DFT results

compound  space group  system  method  result  measured
Ca4 O5 Zn1  R-3m, rhombohedral  -  hybrid DFT (HSE06)  theoretical energy gap 4.9 eV  -
wurtzite ZnTe  -  -  hybrid DFT (HSE06)  theoretical direct gap Eg^dir 2.33 eV  ZnTe (P63mc): band gap 2.3 eV (nanostructure, micro-photoluminescence of single nanowires at room temperature)
Ba3CaNb2O9  P-3m1  neutral Nb vacancy, Nb-rich  DFT (r2SCAN)  formation energy 14.1 eV  -
TiPt2Cu  P4/mmm  -  r²SCAN+rVV10  volume 14 A^3/atom  -
VRh4Pt4  I4/mmm  -  DFT (r2SCAN)  bulk elastic modulus 274 GPa  -
C2 F1 K1 O6 Pb2  P6₃/mmc, hexagonal  -  r²SCAN+rVV10  energy gain on self-trapping of an excess electron 0.30 eV; energy of the self-trapped electron level below the conduction band edge 1.68 eV  -
(20-21)-oriented Al3 Au1 Nb2 surface  P6₃/mmc, hexagonal  -  RPBE  RPBE E_ads(H₂, molecular) -0.36 eV  -
Mg2 O3 Sc1  Immm, orthorhombic  -  DFT (r2SCAN)  G 118 GPa; Young's modulus E 285 GPa  -
As4 Cd1 Ga4 Se1  R3m, rhombohedral  -  hybrid DFT (HSE06)  theoretical direct gap Eg^dir 1.20 eV; theoretical energy gap including spin-orbit interaction 1.09 eV  -
La1 Ni1 Sn2  Cmcm, orthorhombic  -  DFT (r2SCAN)  volume 24 A^3/atom  -
Ag3BiSe4  P21/c  -  a fit to the RPA's screening (on r²SCAN's bands)  range-separation parameter μ 1.23 Å⁻¹  -
MAX-phase Hf₂SnN  -  -  DFT (r2SCAN)  lowest antisite pair formation energy 3.24 eV  -